{"formula": "BiSb3Se4Te2", "sg": "Pm", "xc": "PBE+D3(BJ)", "a-axis length [angstrom]": 7.178, "unit-cell parameter b [angstrom]": 4.135, "lattice parameter c [angstrom]": 9.888, "calculated density [g/cm^3]": 6.678, "avg. NN distance rNN [angstrom]": 2.857, "conventional-cell β [°]": 103.9}
{"formula": "tetragonal TiNbRu2 intermetallic", "sg": "P4/mmm, no. 123", "case": "Ag atom occupying a Ti lattice site, under +1% of biaxial strain in the (001) plane, 12.5% Ag", "xc": "GGA-PBEsol", "a-axis length [angstrom]": 4.418, "lattice parameter c [angstrom]": 3.065, "⟨dNN⟩ (dopant site, 8-fold coordination) [angstrom]": 2.777, "relative change in volume per atom [%]": 0.174}
{"formula": "BaPbZr2O6", "sg": "Pmm2", "case": "Bi substituting for Pb, 1 in 4", "xc": "GGA-PBEsol", "a-axis length [angstrom]": 4.182, "unit-cell parameter b [angstrom]": 8.368, "lattice parameter c [angstrom]": 4.197, "⟨dNN⟩ (dopant site, 4-fold coordination) [angstrom]": 2.391, "relative change in volume per atom [%]": 0.527}
{"formula": "TiPt3 intermetallic", "case": "thin film exposing the (111) face, about 9 Å thick", "xc": "GGA-PBEsol", "a-axis length [angstrom]": 5.515, "avg. NN distance rNN [angstrom]": 2.625, "thickness excluding van der Waals radii [angstrom]": 6.754}
{"formula": "rhombohedral CoAl intermetallic", "sg": "R-3m, no. 166", "xc": "GGA-PBEsol", "a-axis length [angstrom]": 2.684, "lattice parameter c [angstrom]": 11.56, "calculated density [g/cm^3]": 5.933, "avg. NN distance rNN [angstrom]": 2.473, "separation of the closest pair of atoms [angstrom]": 2.473, "lab value": "CoAl (B2, Pm-3m): density = 6.14 g/cm³ (from lattice parameters)"}
{"formula": "tetragonal PbGeSi14", "sg": "P-42m, no. 111", "case": "Ga atom occupying a Si lattice site (site 5 of 5), 1 in 28", "xc": "GGA-PBE", "a-axis length [angstrom]": 5.557, "lattice parameter c [angstrom]": 11.31, "⟨dNN⟩ (dopant site, 4-fold coordination) [angstrom]": 2.462, "relative change in volume per atom [%]": 0.633}
{"formula": "monoclinic platinum palladium silicide PtPdSi2", "sg": "P21/m, no. 11", "xc": "DFT-LDA", "a-axis length [angstrom]": 5.521, "unit-cell parameter b [angstrom]": 3.553, "lattice parameter c [angstrom]": 5.937, "calculated density [g/cm^3]": 10.20, "avg. NN distance rNN [angstrom]": 2.413, "conventional-cell β [°]": 90.12}
{"formula": "MgIn5", "sg": "P-62m", "xc": "GGA-PBE", "a-axis length [angstrom]": 5.828, "lattice parameter c [angstrom]": 5.401}
{"formula": "trigonal Al2Cu intermetallic", "sg": "P-3m1, no. 164", "xc": "GGA-PBE", "a-axis length [angstrom]": 2.859, "lattice parameter c [angstrom]": 6.256}
{"formula": "rhombohedral calcium phosphide Ca2P", "sg": "R-3m, no. 166", "xc": "GGA-PBE", "a-axis length [angstrom]": 4.217, "lattice parameter c [angstrom]": 20.33, "calculated density [g/cm^3]": 1.768, "avg. NN distance rNN [angstrom]": 2.836, "separation of the closest pair of atoms [angstrom]": 2.836}
{"formula": "monoclinic ordered PtS0.5Se1.25Te0.25", "sg": "Cm, no. 8", "case": "As atom occupying a S lattice site (site 1 of 2), 25% As", "xc": "PBE+D3(BJ)", "a-axis length [angstrom]": 11.71, "unit-cell parameter b [angstrom]": 3.774, "lattice parameter c [angstrom]": 11.64, "⟨dNN⟩ (dopant site, 3-fold coordination) [angstrom]": 2.536, "relative change in volume per atom [%]": -0.917}
{"formula": "orthorhombic sodium niobium oxide NaNb2O5", "sg": "Cmmm, no. 65", "xc": "GGA-PBEsol", "a-axis length [angstrom]": 4.058, "unit-cell parameter b [angstrom]": 12.26, "lattice parameter c [angstrom]": 3.899, "calculated density [g/cm^3]": 4.945, "avg. NN distance rNN [angstrom]": 2.072, "average distance from Na to its 12 nearest neighbors [angstrom]": 2.802}
{"formula": "half-Heusler ZrCoBi", "xc": "GGA-PBEsol", "a-axis length [angstrom]": 6.139, "lab value": "a = 6.174 Å (polycrystal, X-ray diffraction)"}
{"formula": "rock-salt TiN", "sg": "Fm-3m", "case": "Hf substituting for Ti, 1 in 16", "xc": "GGA-PBE", "a-axis length [angstrom]": 4.272, "⟨dNN⟩ (dopant site, 6-fold coordination) [angstrom]": 2.169, "relative change in volume per atom [%]": 1.650}
{"formula": "YScIn2N4", "sg": "Pmm2", "xc": "GGA-PBEsol", "a-axis length [angstrom]": 3.319, "unit-cell parameter b [angstrom]": 4.695, "lattice parameter c [angstrom]": 6.503, "calculated density [g/cm^3]": 6.875, "avg. NN distance rNN [angstrom]": 2.294, "average distance from In to its 6 nearest neighbors [angstrom]": 2.343}
{"formula": "Hf3Si3P8", "sg": "Imm2", "xc": "DFT-LDA", "a-axis length [angstrom]": 7.102, "unit-cell parameter b [angstrom]": 7.492, "lattice parameter c [angstrom]": 10.02}
{"formula": "monoclinic HfPtS2Se2", "sg": "Pm, no. 6", "xc": "r2SCAN+D3(BJ)", "a-axis length [angstrom]": 5.955, "unit-cell parameter b [angstrom]": 3.653, "lattice parameter c [angstrom]": 6.013}
{"formula": "trigonal ordered Cd0.5Zn0.5S0.5Se0.5", "sg": "P3m1, no. 156", "xc": "GGA-PBEsol", "a-axis length [angstrom]": 4.009, "lattice parameter c [angstrom]": 6.716, "calculated density [g/cm^3]": 5.130, "avg. NN distance rNN [angstrom]": 2.438, "separation of the closest pair of atoms [angstrom]": 2.406}
{"formula": "trigonal Si3As4", "sg": "P31c, no. 159", "xc": "GGA-PBEsol", "a-axis length [angstrom]": 10.04, "lattice parameter c [angstrom]": 7.277}
{"formula": "trigonal NbSi2C3", "sg": "P3m1, no. 156", "xc": "r²SCAN", "a-axis length [angstrom]": 3.160, "lattice parameter c [angstrom]": 8.076}
{"formula": "trigonal Si3Ge2Sn", "sg": "P3m1, no. 156", "xc": "GGA-PBEsol", "a-axis length [angstrom]": 4.033, "lattice parameter c [angstrom]": 9.895}
{"formula": "scheelite-type AgTcO4", "sg": "I41/a, no. 88", "xc": "GGA-PBE", "a-axis length [angstrom]": 5.495, "lattice parameter c [angstrom]": 11.62, "calculated density [g/cm^3]": 5.107, "avg. NN distance rNN [angstrom]": 1.866, "average distance from Tc to its 4 nearest neighbors [angstrom]": 1.735, "lab value": "a = 5.319, c = 11.875 Å (scheelite, X-ray diffraction)"}
{"formula": "rock-salt SnSe", "sg": "Fm-3m", "case": "Bi substituting for Sn, 25% Bi", "xc": "GGA-PBEsol", "a-axis length [angstrom]": 5.988, "⟨dNN⟩ (dopant site, 6-fold coordination) [angstrom]": 2.994, "relative change in volume per atom [%]": 1.866}
{"formula": "CdI2-type MgI2", "sg": "P-3m1", "xc": "rev-vdW-DF2", "a-axis length [angstrom]": 4.158, "lattice parameter c [angstrom]": 6.846, "calculated density [g/cm^3]": 4.505, "avg. NN distance rNN [angstrom]": 2.929, "average distance from Mg to its 6 nearest neighbors [angstrom]": 2.929, "lab value": "a = 4.14, c = 6.9 Å (CdI2 type), density = 4.43 g/cm³ (298 K)"}
{"formula": "rhombohedral AuInSeTe", "sg": "R3m, no. 160", "case": "Pb atom occupying an In lattice site, 1 in 7", "xc": "GGA-PBE", "a-axis length [angstrom]": 4.543, "lattice parameter c [angstrom]": 22.02, "⟨dNN⟩ (dopant site, 4-fold coordination) [angstrom]": 3.067, "relative change in volume per atom [%]": 1.218}
{"formula": "TaMoO4", "sg": "P-6m2", "case": "Ga substituting for Mo, 1 in 4", "xc": "rev-vdW-DF2", "a-axis length [angstrom]": 2.922, "lattice parameter c [angstrom]": 9.704, "⟨dNN⟩ (dopant site, 6-fold coordination) [angstrom]": 2.084, "relative change in volume per atom [%]": 0.155}
{"formula": "CoNi3Si4", "sg": "R3", "case": "Mn substituting for Co, 1 in 4", "xc": "GGA-PBE", "a-axis length [angstrom]": 6.355, "lattice parameter c [angstrom]": 7.756, "⟨dNN⟩ (dopant site, 7-fold coordination) [angstrom]": 2.385, "relative change in volume per atom [%]": 0.181}
{"formula": "trigonal TiSiC2", "sg": "P3m1, no. 156", "case": "Fe atom occupying a Si lattice site (site 4 of 4), 1 in 12", "xc": "r²SCAN", "a-axis length [angstrom]": 3.195, "lattice parameter c [angstrom]": 21.28, "⟨dNN⟩ (dopant site, 4-fold coordination) [angstrom]": 1.985, "relative change in volume per atom [%]": 0.436}
{"formula": "WGe2SiO8", "sg": "Immm", "case": "N substituting for O (next to 2 Ge and 1 W), 12.5% N", "xc": "GGA-PBE", "a-axis length [angstrom]": 5.844, "unit-cell parameter b [angstrom]": 6.390, "lattice parameter c [angstrom]": 6.445, "⟨dNN⟩ (dopant site, 3-fold coordination) [angstrom]": 1.890, "relative change in volume per atom [%]": 0.908}
{"formula": "trigonal ordered Ge0.75Si0.25", "sg": "P3m1, no. 156", "xc": "GGA-PBE", "a-axis length [angstrom]": 4.012, "lattice parameter c [angstrom]": 13.17}
{"formula": "monoclinic Nb4CN", "sg": "P21/m, no. 11", "case": "Hf atom occupying a Nb lattice site (next to 3 C), 12.5% Hf", "xc": "r²SCAN", "a-axis length [angstrom]": 4.973, "unit-cell parameter b [angstrom]": 3.141, "lattice parameter c [angstrom]": 10.85, "⟨dNN⟩ (dopant site, 3-fold coordination) [angstrom]": 2.251, "relative change in volume per atom [%]": 1.567}
{"formula": "Li2CuO2", "sg": "Immm", "xc": "GGA-PBEsol", "a-axis length [angstrom]": 2.883, "unit-cell parameter b [angstrom]": 3.690, "lattice parameter c [angstrom]": 9.149, "lab value": "a = 3.659, b = 2.859, c = 9.386 Å (295 K, powder XRD, on the paper's own axes)"}